First-principles data

formula, symmetry, case, functional, remark, result, experiment
InBH4, Cmcm, -, r2SCAN meta-GGA, -, mass that it can give off as H2 3.11 %, -
Co2MgO3, C2/m, -, r²SCAN+U, -, density 5.47 g/cm³; energy above competing phases 81 meV/atom, -
Fe5Si2B, I4/mcm, -, r2SCAN meta-GGA, -, volume 10.5 Å³ per atom, -
Ta2TiO7, Imma, -, r²SCAN+rVV10, -, density 6.58 g/cm³; cohesive energy 7.35 eV/atom, -
Y4B, Cmmm, -, r2SCAN meta-GGA, -, density 4.10 g/cm³; energy above competing phases 171 meV/atom; cohesive energy 4.55 eV/atom, -
ZnMo2O5, P3m1, -, r2SCAN meta-GGA, -, energy above competing phases 21 meV/atom; cohesive energy 5.36 eV/atom, -
Ba10Ni5O17, Immm, -, r2SCAN meta-GGA, -, bulk modulus 94 GPa, -
Ga2La2BaAs4, P-1, -, r2SCAN meta-GGA, -, volume 27.9 Å³ per atom, -
CrS, P63/mmc, -, r2SCAN meta-GGA, -, density 4.35 g/cm³; energy above competing phases 9 meV/atom; cohesive energy 4.11 eV/atom; states at Fermi level 0.37 per eV per atom, "CrS (phase not stated): density 4.1 g/cm³, cohesive energy 824 kJ/mol (heats of formation)"
ZrSc2CoO6, Pcca, -, r²SCAN+U, -, volume 11.9 Å³ per atom, -
Ti2P(100) surface, Pnnm, -, r2SCAN meta-GGA, -, surface energy 2.10 J/m², -
ZrFeO4, P21/c, -, r²SCAN+U, -, energy of formation -2.52 eV per atom, -
BiCdLi(112) surface, Pnma, -, r²SCAN+D4, -, surface energy 0.42 J/m², -
RhGa2CuS5, P1, -, r²SCAN+rVV10, -, volume 18.9 Å³ per atom, -
MoSc3N5, Pnma, -, r2SCAN meta-GGA, -, density 4.24 g/cm³; energy above competing phases 155 meV/atom; cohesive energy 6.08 eV/atom, -
Ru2Ca7O12, R32, -, r2SCAN meta-GGA, -, largest atomic moment 1.48 μB; magnetisation 0.00 T; lead of parallel spins over the best other order -24 meV per magnetic atom, -
VSbO3, Pnma, -, r²SCAN+U, -, energy of formation -1.84 eV per atom, -
Mg2MnAl3, Pmna, -, r2SCAN meta-GGA, -, energy of formation -0.11 eV per atom, -
IrGaScFeO6, P3m1, -, r2SCAN meta-GGA, -, energy of formation -2.02 eV per atom, -
fluorite-type CoSi2, -, -, DFT (PBEsol), -, density 5.10 g/cm³; energy above competing phases -93 meV/atom; states at Fermi level 0.33 per eV per atom, "density 4.94 g/cm³ (cubic, theoretical density)"
Cu2GeSb2S6, P1, NSP calculation, optB86b-vdW, -, calculated band gap 0.58 eV, -
Zr2P4O11F6, P21/m, -, "diffusion Monte Carlo on cohesion (with LDA's fixed nodes, against r²SCAN+rVV10)", -, correction by diffusion Monte Carlo to the cohesive energy -0.01 eV per atom, -
PdBa2TeO6, I4/m, -, HSE06 hybrid DFT, -, calculated least direct gap 2.51 eV, -
SnRhIn6Cu8O16, P1, -, r2SCAN meta-GGA, the magnetic order is undecided, largest atomic moment 0.95 μB; magnetisation 0.03 T; size of the spin polarisation at Fermi level 27 %, -
Ta2CoO7, P1, -, r²SCAN+U+rVV10, -, density 6.77 g/cm³; energy above competing phases 162 meV/atom, -
CuFeC2O6, P21, -, r²SCAN+U+rVV10, -, volume 10.0 Å³ per atom, -
Ca5Sb3, P63/mcm, (11-22) surface, r²SCAN+rVV10, -, surface energy 0.76 J/m², -
Ni26La3, P-3m1, -, r2SCAN meta-GGA, the magnetic order is undecided, net moment 0.45 μB per atom, -
MnScN2, P21/c, -, r2SCAN meta-GGA, -, volume 10.5 Å³ per atom, -
hexagonal ReB2, P63/mmc, -, r2SCAN meta-GGA, -, shear modulus 291.5 GPa; Young's modulus 686 GPa, "shear modulus 273 GPa (hexagonal ReB2 type, 295 K, resonant ultrasound spectroscopy), Young's modulus 712 GPa"
Al2Co, P-62m, NSP calculation, r2SCAN meta-GGA, -, energy of formation -0.33 eV per atom, -
CrMnZnTe3, P3m1, -, r²SCAN+rVV10, -, energy of formation -0.47 eV per atom, -